Simulation summary

At the r2SCAN meta-GGA level, a (110)-oriented surface of Sc4ZrN5 (scandium zirconium nitride) (space group I4/mmm, tetragonal) shows an electron work function of 2.37 eV. At the r2SCAN+DMFT at 600 K with a fixed double counting, paramagnetic level, Mn2VGe (manganese vanadium germanide) (space group Fm-3m, cubic) (double counting: fixed, kelvin: 600) shows a paramagnetic DMFT band gap of 0.0 eV, a largest dynamically screened local magnetic moment along a single axis in the paramagnetic phase (DMFT) of 0.68 μ_B and a max. local √⟨m_z²⟩ (DMFT) of 2.11 μ_B. At the r2SCAN+rVV10 level, a (010)-oriented surface of BeGeN2 (space group Pna21, orthorhombic) (atoms: as cut) shows a semi-local DFT ionization potential (IP) of 6.02 eV and a χ (semilocal DFT) of 1.88 eV. At the HSE06 hybrid DFT level, K2Zn3SnP4 (potassium zinc tin phosphide) (space group Cm, monoclinic) shows a computed Eg (direct) of 0.91 eV and a computed energy gap including spin-orbit interaction of 0.91 eV. At the HSE06+D3 level, Br48Sb15Tl (space group Cm, monoclinic) shows a volume of 32.4 Å³ per atom. According to r2SCAN meta-GGA, the (211) surface of Al3Si (space group Pm-3m) has an electron work function of 4.21 eV. According to r2SCAN meta-GGA, Zr2Ni6Si (zirconium nickel silicide) (space group C2/m, monoclinic) has a magnetic moment per atom of 0.00 μB/atom. At the r2SCAN+rVV10 level, Sc2TeS2 (space group Immm) shows a density of 3.77 g/cm³, an E_compound − E_competing phases of 25 meV/atom and a cohesive energy Ec of 5.35 eV atom⁻¹. At the r2SCAN meta-GGA level, dirubidium oxalate (space group Pbam, orthorhombic) shows a computed band-gap energy of 3.41 eV. According to r2SCAN meta-GGA, As7O24PrTi6 (space group P1, triclinic) has a density of 4.58 g/cm³ and an E_compound − E_competing phases of 85 meV/atom. According to HSE06 hybrid DFT, BaZnGeSe4 (space group Ama2) has a computed band-gap energy of 2.41 eV. Experiment gives it a band gap of 2.46 eV (powder). According to r2SCAN meta-GGA, Mg2Cu3Zn (space group R-3m) has a density of 5.84 g/cm³, an E_compound − E_competing phases of -6 meV/atom, a cohesive energy Ec of 2.94 eV atom⁻¹ and a N(EF) of 0.36 per eV per atom. At the r2SCAN meta-GGA level, Ta2Nb2C3 (tantalum niobium carbide) (space group C2/m, monoclinic) shows a bulk modulus of 267 GPa. According to r2SCAN meta-GGA, the (110) surface of HfTa3N6 (space group Ia-3) has an E_surf of 1.54 J/m². According to r2SCAN meta-GGA, a (001)-oriented surface of intermetallic TiCu2 (space group Cmcm, orthorhombic) has a non-dissociative NH3 adsorption energy with the r2SCAN functional of -1.33 eV. At the r2SCAN meta-GGA level, the (130) surface of YRhAg (space group Cmcm) shows a H adsorption energy (r2SCAN) of -0.703 eV, a ΔE_ads(CO) at the r²SCAN level of -2.12 eV and a r²SCAN adsorption energy difference ΔE_H − ΔE_CO of 1.42 eV. According to r2SCAN meta-GGA, a (10-14)-oriented surface of chromium diboride (space group R-3m, rhombohedral) has an electron work function of 5.01 eV. Experiment gives CrB2 (P6/mmm) a work function of 3.36 eV (thermionic constant term, thermionic emission). At the r2SCAN meta-GGA level, a (100)-oriented surface of spinel CdS4Sc2 (another cut) (remark: may be polar) shows an E_surf of 0.80 J/m². According to r2SCAN+U, the (100) surface of AlVMoO7 (space group Pnma) has an E_surf of 0.36 J/m². According to r2SCAN+rVV10, a neutral tin-site vacancy (V_{Sn}) in PtSnS (platinum tin sulfide) (space group P213, cubic) has a net moment change per monovacancy (ΔM_vac) of 0.01 μ_B. According to r2SCAN+rVV10, Tb3NS3 (space group Pnma) has a formation energy from the elements of -2.34 eV atom⁻¹. According to r2SCAN meta-GGA, Ti2Mn3Si (titanium manganese silicide) (space group P63/mmc, hexagonal) has a mean E_vac for a set of vacancies of 2.30 eV. According to G₀W₀@r2SCAN (with r2SCAN's spin-orbit coupling added), NaAlSe2 (space group I-42d) has a computed lowest direct energy gap at the G0W0 level including spin–orbit interaction of 4.52 eV and a computed ΔEg (direct minus fundamental, SOC-corrected G0W0) of 0.00 eV. At the r2SCAN meta-GGA level, Lu7Nb8MoC16 (lutetium niobium molybdenum carbide) (space group P-1, triclinic) shows a formation energy from the elements of -0.63 eV atom⁻¹. According to r2SCAN meta-GGA, Na2Zn3 (space group R-3m) has a volume of 20.8 Å³ per atom. At the DFT (PBEsol) level, a dilute Nb impurity in Hf4ZrN5 (hafnium zirconium nitride) (space group I4/m, tetragonal) shows a Zr-site substitutional solution enthalpy of Nb of -1.28 eV, a heat of solution of niobium on the zirconium sublattice at the solubility limit of 0.11 eV and a relaxation volume of Nb on the Zr site of -2.4 Å³. According to HSE06+TS (on r2SCAN+rVV10's structures), CaSn2O3 (calcium tin oxide) (space group Pnma, orthorhombic) (scheme: MBD-FI, parts: layers) has a HSE06 exfoliation energy E_exf with TS dispersion correction of 38.6 meV Å⁻². According to r2SCAN meta-GGA, HoVO4 (space group I41/amd) has a density of 5.92 g/cm³ and an E_compound − E_competing phases of -193 meV/atom. At the HSE06 hybrid DFT level, Ti3SnO8 (space group P2/m) shows a computed Eg (direct) of 3.50 eV, a computed energy gap including spin-orbit interaction of 3.50 eV, a density of 5.04 g/cm³ and an E_compound − E_competing phases of 39 meV/atom. According to r2SCAN meta-GGA, intermetallic Sc4Mg3Cu (space group P4/mmm, tetragonal) has a density of 3.00 g/cm³, an E_compound − E_competing phases of 19 meV/atom, a cohesive energy Ec of 3.22 eV atom⁻¹ and a N(EF) of 0.77 per eV per atom. According to r2SCAN+rVV10, rock-salt LaSe (space group Fm-3m) has a volume of 28.1 Å³ per atom. Measurements on it find a volume of 27.82 Å³/atom (diffraction). According to r2SCAN meta-GGA, a (001)-oriented surface of HfZr4N4 (hafnium zirconium nitride) (space group I4/m, tetragonal) (remark: on (001), next to Zr) has a DFT-r2SCAN reaction barrier for CH4 dissociation from the adsorbed molecular precursor of 1.15 eV, an activation barrier Ea for dissociative adsorption of CH4(g) calculated with the r2SCAN functional of 1.015 eV and a r2SCAN transition-state energy for CH4 dissociation of 1.02 eV.